First-principles data

Crystal  Space group  System  Theory  Remark  Ionization potential [eV]  lab value
B2 muriate of potash  Pm-3m  (1 1 0) surface plane, 13.6 Å slab  DFT-PBE  -  5.57  KCl (Fm-3m): ionisation energy 8.72 eV (photoelectric threshold)
zinc-blende gallium monophosphide  F-43m  (1 1 0) surface plane, 11.5 Å slab  DFT-PBEsol  -  5.30  ionisation energy 6.01 eV ((110) face)
Zn4MgO5  C2/m  (1 0 0) surface plane, 13.0 Å slab  DFT (LDA)  -  5.04  -
AlTaN2O  Cc  (010) surface, 12.2 Å film  DFT-PBE  -  5.08  -
2H-WSSe  P63mc  sheet, 2 layers  DFT-HSE06  doubtful  4.77  -
wurtzite gallium monoarsenide  P6_3mc  (11-20) surface plane, 12.0 Å slab  DFT-PBEsol  -  5.03  GaAs (phase not stated): ionisation energy 5.47 eV (photothreshold)
AlGaCu2O4  Pnnm  (0 0 1) surface plane, 7.3 Å slab  DFT-PBEsol  -  4.76  -
Al2Ga3P4As  Imm2  (1 0 0) surface plane, 3.9 Å slab  DFT-PBE  -  5.68  -
Sn2Sb2SeTe4  Cm  (010) surface, 6.1 Å film  DFT-PBEsol  -  4.26  -
GeSiCSn  P3m1  (11-20) surface, 7.5 Å film  DFT-PBE  -  4.54  -
LiNH2O3  P21/c  sheet, 2 layers  HSE06@PBE  -  6.93  -
c-elemental silicon  -  (0 0 1) surface plane, H-capped slab of thickness 6.8 Å  DFT-PBE  -  5.31  -
boron monoarsenide  -  (110) film, approx. thickness 14 Å, N instead of the outermost As  DFT-r2SCAN  -  4.71  -
LiSi2N3  Cmc2_1  (1 1 0) surface plane, 4.6 Å slab  HSE06@PBE  -  6.10  -
In3Ga5Se8  -  sheet  DFT-PBE  -  5.91  -
SnGeO4  P-421m  (001) surface, 12.2 Å film  DFT-PBE  -  5.84  -
rock-salt lead monosulfide  -  (0 0 1) surface plane, 12.0 Å slab  AM05  -  4.38  PbS (Fm-3m): ionisation energy 5 eV (photoemission threshold)
AlGa2In2P5  Cm  (0 1 0) surface plane, 7.9 Å slab  DFT-r2SCAN  -  5.62  -
HfO2  P42/nmc  (100) surface, 3.6 Å film  DFT-PBE  -  6.20  -
ZnMgO2  P3m1  (11-20) surface plane, 8.2 Å slab  DFT-HSE06  -  6.89  -
GaAlAsBi  R3m  (11-20) surface, 10.8 Å film  PBE+D3(BJ)  -  4.42  -
SnSi3  Fmm2  (0 1 0) surface plane, H-capped slab of thickness 19.2 Å  DFT-PBEsol  -  4.27  -
NaCl-type potassium iodide  -  (0 0 1) surface plane, 17.5 Å slab  DFT (LDA)  -  5.87  KI (Fm-3m): ionisation energy 7.3 eV (photoemission threshold)
β-AlGaO3  -  (0 0 1) surface plane, 11.1 Å slab  DFT-PBEsol  -  6.70  -